Calculated properties

CdS (cadmium sulfide) (P63/mmc, No. 194) | DFT (PBEsol) | single-crystal elastic constant C33 146.5 GPa | single-crystal elastic constant C44 7.81 GPa
SnGeSi6 (R3m, No. 160) | DFT (PBE) | single-crystal elastic constant C33 157.1 GPa | single-crystal elastic constant C44 47.62 GPa | isotropic Poisson ratio (VRH) 0.219 | estimated Vickers hardness (empirical correlation) 7.851 GPa | polycrystalline longitudinal sound velocity 6.593 km s⁻¹ | shear sound speed (polycrystalline) 3.954 km s⁻¹
BN (P-6m2), started as P-6m2 | rev-vdW-DF2 | single-crystal elastic constant C33 36.54 GPa | single-crystal elastic constant C44 6.22 GPa | isotropic Poisson ratio (VRH) 0.220 [lab value: BN (cubic, F-43m): Poisson's ratio = 0.15]
Na3As-type Na3Sb | DFT (PBEsol) | single-crystal elastic constant C33 48.07 GPa | single-crystal elastic constant C44 8.62 GPa | isotropic Poisson ratio (VRH) 0.243 | polycrystalline longitudinal sound velocity 3.701 km s⁻¹ | shear sound speed (polycrystalline) 2.157 km s⁻¹ | elastic Debye temperature θD 231.9 K
wurtzite AlP (P63mc, No. 186) | DFT (PBEsol) | single-crystal elastic constant C33 171.1 GPa | single-crystal elastic constant C44 35.77 GPa
HfGeO4 (I41/a, No. 88) | DFT (PBE) | single-crystal elastic constant C33 296.1 GPa | single-crystal elastic constant C44 70.08 GPa
ScGaN2 (scandium gallium nitride) (P3m1, No. 156) | DFT (PBEsol) | single-crystal elastic constant C33 217.1 GPa | single-crystal elastic constant C44 54.56 GPa | isotropic Poisson ratio (VRH) 0.331 | polycrystalline longitudinal sound velocity 7.209 km s⁻¹ | shear sound speed (polycrystalline) 3.627 km s⁻¹ | elastic Debye temperature θD 518.3 K
wurtzite SiGe (P63mc) | DFT-LDA | single-crystal elastic constant C33 199.1 GPa | single-crystal elastic constant C44 45.57 GPa | isotropic Poisson ratio (VRH) 0.224 | estimated Vickers hardness (empirical correlation) 8.786 GPa | polycrystalline longitudinal sound velocity 6.397 km s⁻¹ | shear sound speed (polycrystalline) 3.814 km s⁻¹
ScInN2 (scandium indium nitride) (P3m1, No. 156) | DFT (PBEsol) | single-crystal elastic constant C33 157.7 GPa | single-crystal elastic constant C44 48.68 GPa | isotropic Poisson ratio (VRH) 0.348 | polycrystalline longitudinal sound velocity 6.187 km s⁻¹ | shear sound speed (polycrystalline) 2.986 km s⁻¹ | elastic Debye temperature θD 407.2 K
wurtzite GaP (P63mc, No. 186) | DFT-LDA | single-crystal elastic constant C33 196.6 GPa | single-crystal elastic constant C44 42.29 GPa | isotropic Poisson ratio (VRH) 0.262 | estimated Vickers hardness (empirical correlation) 7.887 GPa | polycrystalline longitudinal sound velocity 6.231 km s⁻¹ | shear sound speed (polycrystalline) 3.540 km s⁻¹ [lab value: GaP (F-43m): Poisson's ratio = 0.244 (isotropic average of measured elastic constants), longitudinal speed of sound = 6.3 km/s, transverse speed of sound = 3.75 km/s; GaP (zincblende, F-43m): Knoop hardness = 964 kgf/mm²]
PbSi2 (P3m1) | DFT-LDA | single-crystal elastic constant C33 136.9 GPa | single-crystal elastic constant C44 37.40 GPa
MgF2 (magnesium fluoride) (R-3m, No. 166) | PBE+D3(BJ) | single-crystal elastic constant C33 32.33 GPa | single-crystal elastic constant C44 23.95 GPa | isotropic Poisson ratio (VRH) 0.219 [lab value: MgF2 (P42/mnm): Poisson's ratio = 0.269]
WZrS4 (tungsten zirconium sulfide) (P-6m2, No. 187) | GFN1-xTB (tight binding) (remark: doubtful: it relaxed to a cell whose proportions differ from the given one's by over 8%) | single-crystal elastic constant C33 78.77 GPa | single-crystal elastic constant C44 9.11 GPa
Pb3CGe2 (P3m1, No. 156) | DFT (PBE) | single-crystal elastic constant C33 80.56 GPa | single-crystal elastic constant C44 18.49 GPa
In2AlAs3 (indium aluminum arsenide) (I-4m2, No. 119) | DFT (PBEsol) | single-crystal elastic constant C33 85.46 GPa | single-crystal elastic constant C44 39.62 GPa | isotropic Poisson ratio (VRH) 0.287 | estimated Vickers hardness (empirical correlation) 4.562 GPa | polycrystalline longitudinal sound velocity 4.468 km s⁻¹ | shear sound speed (polycrystalline) 2.443 km s⁻¹
Be3CdS2Se2 (P3m1, No. 156), at 8 GPa | DFT (PBE) | single-crystal elastic constant C33 223.2 GPa | single-crystal elastic constant C44 26.57 GPa
Rb2PtC2 (P-3m1) | DFT (PBE) | single-crystal elastic constant C33 297.8 GPa | single-crystal elastic constant C44 5.07 GPa | isotropic Poisson ratio (VRH) 0.301
tetragonal HfO2 | DFT (r2SCAN) | single-crystal elastic constant C33 317.9 GPa | single-crystal elastic constant C44 18.00 GPa | isotropic Poisson ratio (VRH) 0.357 [lab value: HfO2 (phase not stated): Poisson's ratio = 0.2]
LaAl3O6 (R3) | DFT (PBE) | single-crystal elastic constant C33 331.8 GPa | single-crystal elastic constant C44 75.41 GPa | isotropic Poisson ratio (VRH) 0.273 | polycrystalline longitudinal sound velocity 7.796 km s⁻¹ | shear sound speed (polycrystalline) 4.358 km s⁻¹ | elastic Debye temperature θD 663.2 K
WMoTe4 (tungsten molybdenum telluride) (P-6m2, No. 187) | rev-vdW-DF2 | single-crystal elastic constant C33 46.69 GPa | single-crystal elastic constant C44 20.82 GPa | isotropic Poisson ratio (VRH) 0.185
K4SbTaO6 (P3) | DFT (r2SCAN) | single-crystal elastic constant C33 130.2 GPa | single-crystal elastic constant C44 2.94 GPa | isotropic Poisson ratio (VRH) 0.357
Mg3ZnO4 (magnesium zinc oxide) (R-3m, No. 166) | DFT-LDA | single-crystal elastic constant C33 362.8 GPa | single-crystal elastic constant C44 97.02 GPa | isotropic Poisson ratio (VRH) 0.248 | polycrystalline longitudinal sound velocity 8.516 km s⁻¹ | shear sound speed (polycrystalline) 4.931 km s⁻¹ | elastic Debye temperature θD 780.5 K
rutile SnO2 (P42/mnm, No. 136) | PBE+D3(BJ) | single-crystal elastic constant C33 385.5 GPa | single-crystal elastic constant C44 87.08 GPa | isotropic Poisson ratio (VRH) 0.297 [lab value: C33 = 449.6 GPa (single crystal), C44 = 103.1 GPa (cassiterite (rutile structure), 298 K), Poisson's ratio = 0.29 (298 K)]
NaSnSb (sodium tin antimonide) (P63mc, No. 186) | DFT (r2SCAN) | single-crystal elastic constant C33 29.94 GPa | single-crystal elastic constant C44 12.99 GPa | isotropic Poisson ratio (VRH) 0.249 | polycrystalline longitudinal sound velocity 3.189 km s⁻¹ | shear sound speed (polycrystalline) 1.843 km s⁻¹ | elastic Debye temperature θD 192.4 K